DFT results

crystal	symmetry	system	method	result	experimental value
Ga₂MnNi	No. 225	-	DFT-LDA	average Fermi velocity 3.565 10⁵ m/s	-
B₄Fe₂NiPd	No. 6	-	MACE-MPA-0 (machine-learned potential)	lowest Γ-point phonon frequency excluding acoustic modes (imaginary reported as negative) 134.7 cm-1	-
AlCu₂Fe₂In	No. 187	-	WC	DOS(E_F) 1.003 states/eV per atom; spin polarisation of the electronic states near the Fermi level -64.61 %; largest atomic spin magnetic moment 2.275 μB	-
nitratine (NaNO3)	R-3c	at 6 GPa	r2SCAN meta-GGA	volume 10.6 Å^3/atom	NaNO3 (R-3c) at ambient pressure: volume = 12.48 Å³/atom (293 K, diffraction)
ordered Ge₀.₅Si₄.₅C₂	No. 8	-	PET-MAD-S 1.6 (machine-learned potential)	Debye temperature Θ_D from the average sound velocity 732.6 K	-
Heusler Ru₂SnTi	No. 225	-	DFT-LDA	DOS within ~0.2 eV of E_F 0.125 states/eV per atom	-
Ge₂Pt₃Zn₃	No. 6	-2.4% biaxial strain in the (001) plane, other dimensions held	DFT (PBE)	DOS within ~0.2 eV of E_F 0.306 states/eV per atom	-
AuScZn	No. 63	on the lattice of ScPdZn	r2SCAN+rVV10	calculated band gap 0.00 eV	-
BiCl₄Tl	No. 65	-	PET-OMAD-S (machine-learned potential)	volume 34.4 Å^3/atom	-
Cu3FeSi4	R3	-	optB88-vdW	calculated band gap 0.00 eV	-
Cs2MnHgF6	I4/mmm	-	r2SCAN meta-GGA	magnetic moment per atom 0.00 μB/atom	-
sodium iridate	No. 12	-	r2SCAN meta-GGA	calculated band gap 0.00 eV	optical gap = 0.34 eV (onset of Mott gap, approximate)